DFT results

rev-vdW-DF2 predicts that PtSe$_2$ (platinum selenide) (No. 194) has a volume of 21 A^3/atom. In experiments on PtSe2 (P-3m1), the volume is 20.18 Å³/atom (diffraction).

PET-OMat-S (machine-learned potential) gives Ti4WMn5 (P4/mmm) a volume of 13 A^3/atom.

PET-OMat-S (machine-learned potential) predicts that murdochite-type Mg$_6$MnO$_8$ (+1% [001] uniaxial strain) has a volume of 10 A^3/atom.

r2SCAN+rVV10 predicts that the Zr-Fe-Ni compound Zr$_2$Fe$_3$Ni (No. 166) (remark: not the ground state) has a volume of 14 A^3/atom.

r2SCAN+D3(BJ) predicts that C$_2$H$_4$N$_4$ (No. 14) has a volume of 10 A^3/atom. When it is measured, the volume is 8.89 Å³/atom (293 K, diffraction).

MACE-MPA-0 (machine-learned potential) gives the La-Zn-Al compound La$_2$Zn$_5$Al$_3$ (No. 115) a volume of 20 A^3/atom.

DFT (PBEsol) gives Li$_5$HCl$_4$ (No. 139) (+1% [110] uniaxial strain) a volume of 15 A^3/atom.

DFT (PBEsol) predicts that TiSi$_4$C$_4$Sn (No. 8) has a volume of 13 A^3/atom.

DFT (PBEsol) gives ilmenite-type ZnTiO$_3$ a volume of 10 A^3/atom.

hybrid DFT (HSE06) predicts that URhGa5 (P4/mmm) (+1.6% uniaxial strain along [100]) has a volume of 18 A^3/atom.

rVV10 predicts that C6H11NO5 (P1) (+1.5% uniaxial strain along [010]) has a volume of 8 A^3/atom. As measured, unstrained C6H11NO5 (P1) has a volume of 8.15 Å³/atom (150 K, diffraction).

SevenNet-0 (machine-learned potential) gives Pb$_2$Sn$_2$HgS$_5$ (lead tin mercury sulfide) (No. 8) (50% unlike-species pairs, Cm ordering) a volume of 27 A^3/atom.

PET-OMat-S (machine-learned potential) predicts that the Ag-Cu-Zn compound AgCu$_3$Zn$_4$ (No. 123) (-1.5% [001] uniaxial strain) has a volume of 14 A^3/atom.

DFT (PBEsol) gives paramontroseite VO$_2$ (No. 62) a volume of 10 A^3/atom. Measurements on VO2 (Pnma) find a volume of 11.21 Å³/atom (diffraction).

DFT (PBEsol) predicts that CuCaAlSe3 (Cm) has a volume of 25 A^3/atom.

DFT (PBEsol) predicts that Ti$_2$RuNiAs$_2$ (titanium ruthenium nickel arsenide) (No. 122) has a volume of 16 A^3/atom.

DFT (r2SCAN) predicts that the Pd-In compound Pd$_3$In$_4$ (No. 12) has a volume of 21 A^3/atom.

rVV10 gives C8H2F4O4 (C2/m) (at 4.5 GPa) a volume of 10 A^3/atom.

PET-OMat-S (machine-learned potential) predicts that La$_3$Pd$_2$Ge$_2$ (lanthanum palladium germanide) (No. 71) has a volume of 26 A^3/atom.

DFT (r2SCAN) gives Mo2WPt6Cu3 (Cmmm) (-2% biaxial strain in the (001) plane) a volume of 14 A^3/atom.

DFT (PBEsol) predicts that Ba3IrO6 (C2/m) (-2.4% biaxial strain in the (010) plane) has a volume of 16 A^3/atom.

DFT (r2SCAN) gives Ni$_5$AgSe (nickel silver selenide) (No. 123) a volume of 13 A^3/atom.

DFT (PBEsol) predicts that Hg$_2$Zn$_4$SeTe$_5$ (No. 156) has a volume of 29 A^3/atom.

MS-B86bl gives BaAlBr$_6$ (barium aluminum bromide) (No. 225) (at p = 3 GPa) a volume of 41 A^3/atom.